Computed values

Formula, Symmetry, Case, lab value, Method, Remark, Result
monoclinic Ga3AlN3As, "Pm, no. 6", "neutral vacant Ga site (site 1 of 6), 32-atom cell, from the pure elements", -, DFT-HSE06, doubtful: it includes the strain energy of another functional's geometry, defect formation enthalpy ΔHf 2.08 eV
rhombohedral Sn2Te3, "R-3m, no. 166", "neutral vacant Te site (3-fold site), 35-atom cell", -, rVV10, -, electronic density of states near the Fermi level (within about 0.4 eV) 0.601 states/eV per atom
(100)-oriented tetragonal KAg2PSe4 surface, "I-42m, no. 121", 3.4 Å film, -, DFT-PBEsol, -, valence band maximum below the vacuum level 5.26 eV
4H-SnS2, -, "Te incorporated on the S sublattice (site 2 of 2), 1 in 16", "undoped SnS2 (4-layer polytype, P63mc): band gap = 2.22 eV (optical absorption)", PBEsol+D3(BJ), -, computed largest eigenvalue gap in the neighborhood of the Fermi level 0.567 eV; computed energy separation between the highest filled and lowest empty states 0.567 eV
tetragonal SnSi7, "I-42m, no. 121", "Sb incorporated on the Sn sublattice, 1 in 4", -, DFT-r2SCAN, -, computed largest eigenvalue gap in the neighborhood of the Fermi level 0.480 eV; computed energy separation between the highest filled and lowest empty states 0.000 eV
Hg2Zn3S4Se, Cm, "(010) surface, 5.9 Å film", -, DFT-r2SCAN, -, CBM depth below vacuum 4.11 eV
CsK2At3, P-3m1, -, -, DFT-PBEsol, -, θD from elastic constants 91.32 K
FeCo3Ga2, P4/mmm, -, -, DFT-HSE06, -, electronic density of states near the Fermi level (within about 0.2 eV) 0.259 states/eV per atom; spin polarisation near the Fermi level 5.83 %; max. atomic spin moment ms 3.250 μB
(010)-oriented orthorhombic Tl4InI5 surface, "Immm, no. 71", 10.3 Å film, -, DFT-HSE06, -, valence band maximum below the vacuum level 5.54 eV
hexagonal SrRh6As4, "P-6m2, no. 187", "Bi incorporated on the As sublattice (9-fold site), 1 in 12", -, MACE-MPA-0 (machine-learned potential), -, ΔE_sub 1.67 eV
La3ZrSb5, P63/mcm, "neutral La vacancy, 36-atom cell", -, DFT-r2SCAN, -, electronic density of states near the Fermi level (within about 0.4 eV) 0.418 states/eV per atom
(100)-oriented tetragonal TiCoAl surface, "I4mm, no. 107", 7.0 Å film, -, DFT-PBEsol, -, surface energy σ 2.51 J/m2